Calculated properties

Si2CGe (P63mc, hexagonal), biaxial ε∥ = -0.75%, (0001) plane / LDA+SOC / DOS near EF (about ±0.2 eV) 0.191 states/eV per atom
Ca2YAgSe4 (P2/m, monoclinic) / r2SCAN+D3(BJ)-ATM / CBM effective mass 0.45 mₑ
In2PSb (R3m, rhombohedral) / r2SCAN meta-GGA / unit-cell parameter a 4.402 angstrom / unit-cell edge length c 21.68 angstrom / mass density 5.234 g/cm^3 / mean nearest-neighbour distance 2.633 angstrom / shortest Sb nearest-neighbour distance 2.764 angstrom / largest Sb–ligand distance in the first coordination shell 2.831 angstrom
TaRhCo4 (F-43m) / DFT (PBEsol) / magnetization M 0.91 μ_B/atom
Ni2In (Fd-3m, cubic) / DFT (PBEsol) / bulk modulus 159 GPa
RbTaF3 (Pm-3m, cubic), biaxial ε∥ = -1.5%, (001) plane / r2SCAN+SOC (remark: doubtful) / E_strain 3.134 meV per atom
Rb4H2ClBr (P2/m), at 6 GPa / HSE06 hybrid DFT / softest optical mode frequency at q = 0 (negative if unstable) 31.68 1/cm
Pd4CuIn3 (P4/mmm, tetragonal) / vdW-DF2 / enthalpy of formation -0.27 eV atom⁻¹
B1 ZnO / HLE17 / computed band-gap energy 2.23 eV; vs experiment: ZnO (P63mc): band gap = 3.44 eV
Hf2Mn3Ir (R-3m, rhombohedral) / HSE06 hybrid DFT (remark: not the ground state) / DOS near EF (about ±0.2 eV) 0.383 states/eV per atom / spin polarisation near the Fermi level -3.53 % / G_VRH 89.81 GPa / modulus of elasticity (Hill average) 220.1 GPa / second-order elastic constant C11 244.0 GPa / second-order elastic constant C12 74.78 GPa
ZnIn2TiO6 (R3, rhombohedral) / r2SCAN meta-GGA (remark: without LO-TO splitting) / highest phonon wavenumber at q = 0 (without LO–TO splitting) 680 1/cm
NaPd2 (Fd-3m) / PET-MAD-S 1.6 (machine-learned potential) / softest optical mode frequency at q = 0 (negative if unstable) 78.95 1/cm
HfGe5N8 (I-4) / r2SCAN meta-GGA / CBM effective mass 0.24 mₑ
trigonal Se (P3121), +1.5% uniaxial strain along [1-100], other dimensions held / optB88-vdW (remark: doubtful: it relaxed to a cell whose proportions differ from the given one's by over 8%; without LO-TO splitting) / highest phonon wavenumber at q = 0 (without LO–TO splitting) 200 1/cm; vs experiment: unstrained Se (trigonal, P3121): highest zone-centre phonon = 233 cm⁻¹ (vibrational spectroscopy)
TiCuAl5 (P4/mmm, tetragonal) / DFT-LDA / volume 15.1 A^3/atom
Al2B3N5 (R3m) / evGW0@PBEsol / computed smallest direct gap 5.364 eV